Computed values

Q: What does HSE06 give for Sc2MgC (R-3m) (remark: without LO-TO splitting)?
A: The highest-frequency Γ mode without LO–TO splitting is 493 cm⁻¹.

Task: estimate the r2SCAN result for Mg2SrF6 (P-31m) (remark: without LO-TO splitting).
Answer: highest-frequency Γ mode without LO–TO splitting 472 cm⁻¹

Q: What does optB88-vdW give for SnPb3SeTe3 (P4/mmm) (+3% biaxial strain in the (001) plane) (remark: without LO-TO splitting)?
A: The highest-frequency Γ mode without LO–TO splitting is 115 cm⁻¹.

Task: estimate the HSE06 result for VPd (Pm-3m) (remark: without LO-TO splitting).
Answer: highest-frequency Γ mode without LO–TO splitting 168 cm⁻¹

Task: estimate the PET-OMat-S (machine-learned potential) result for half-Heusler PdTiGe (remark: without LO-TO splitting).
Answer: highest-frequency Γ mode without LO–TO splitting 243 cm⁻¹

Q: What does PET-OMAD-S (machine-learned potential) give for GaScN2 (Cm) (-1% uniaxial strain along [010]) (remark: without LO-TO splitting)?
A: The highest-frequency Γ mode without LO–TO splitting is 684 cm⁻¹.

Task: estimate the PBEsol result for InRh2Zn (Fm-3m) (remark: without LO-TO splitting).
Answer: highest-frequency Γ mode without LO–TO splitting 211 cm⁻¹

Q: What does r2SCAN give for Zn3MgS4 (P-4m2) (on the lattice of CdZn3S4) (remark: without LO-TO splitting)?
A: The highest-frequency Γ mode without LO–TO splitting is 391 cm⁻¹.

Q: What does r2SCAN give for CsRbNaAlH6 (F-43m) (-1% biaxial strain in the (001) plane) (remark: without LO-TO splitting)?
A: The highest-frequency Γ mode without LO–TO splitting is 1477 cm⁻¹.

Task: estimate the MACE-MPA-0 (machine-learned potential) result for Pb4CGe3 (P-4m2) (+1.5% biaxial strain in the (001) plane) (remark: without LO-TO splitting).
Answer: highest-frequency Γ mode without LO–TO splitting 335 cm⁻¹

Q: What does HSE06 give for Al2BaSiSe6 (P1) (+2.4% biaxial strain in the (010) plane, other dimensions held) (remark: without LO-TO splitting)?
A: The highest-frequency Γ mode without LO–TO splitting is 443 cm⁻¹.

Task: estimate the r2SCAN result for Al2CaTe4 (P4/nbm) (-0.5% biaxial strain in the (001) plane) (remark: without LO-TO splitting).
Answer: highest-frequency Γ mode without LO–TO splitting 372 cm⁻¹

Task: estimate the r2SCAN result for HgCuAgGeSe4 (I-4) (remark: without LO-TO splitting).
Answer: highest-frequency Γ mode without LO–TO splitting 260 cm⁻¹

Q: What does r2SCAN+D3(BJ) give for AlTe (R3m) (remark: without LO-TO splitting)?
A: The highest-frequency Γ mode without LO–TO splitting is 441 cm⁻¹.

Task: estimate the r2SCAN result for beta-cristobalite SiO2 (I-42d) (+4.5% shear strain between [110] and [001]) (remark: without LO-TO splitting).
Answer: highest-frequency Γ mode without LO–TO splitting 1139 cm⁻¹
When unstrained SiO2 (rutile (stishovite), P42/mnm) is measured, the highest zone-centre phonon is 967 cm⁻¹ (Raman scattering).

Task: estimate the HSE06 result for TaAl2C3 (P-3m1) (+1% biaxial strain in the (10-10) plane) (remark: without LO-TO splitting).
Answer: highest-frequency Γ mode without LO–TO splitting 699 cm⁻¹

Q: What does HSEsol give for HfCu2Rb2S4 (C222) (+3% uniaxial strain along [001]) (remark: without LO-TO splitting)?
A: The highest-frequency Γ mode without LO–TO splitting is 395 cm⁻¹.

Task: estimate the r2SCAN result for Li2TeF6 (P-31m) (remark: without LO-TO splitting).
Answer: highest-frequency Γ mode without LO–TO splitting 522 cm⁻¹

Q: What does HSE06 give for In4ZnCdO8 (R3m) (+0.8% biaxial strain in the (0001) plane) (remark: without LO-TO splitting)?
A: The highest-frequency Γ mode without LO–TO splitting is 635 cm⁻¹.

Task: estimate the PBEsol result for Hg3Pb3S4Se2 (P3m1) (remark: without LO-TO splitting).
Answer: highest-frequency Γ mode without LO–TO splitting 267 cm⁻¹

Q: What does PET-OMAD-S (machine-learned potential) give for Al2GaP3 (Immm) (remark: without LO-TO splitting)?
A: The highest-frequency Γ mode without LO–TO splitting is 311 cm⁻¹.

Task: estimate the MACE-MPA-0 (machine-learned potential) result for MgAgAsS4 (I-4) (remark: without LO-TO splitting).
Answer: highest-frequency Γ mode without LO–TO splitting 351 cm⁻¹

Q: What does PBEsol give for AlAg8 (I4/mmm) (-3% biaxial strain in the (110) plane) (remark: without LO-TO splitting)?
A: The highest-frequency Γ mode without LO–TO splitting is 220 cm⁻¹.

Q: What does HISS give for Cu2AgIr (P4/mmm) (at 2.5 GPa) (remark: without LO-TO splitting)?
A: The highest-frequency Γ mode without LO–TO splitting is 226 cm⁻¹.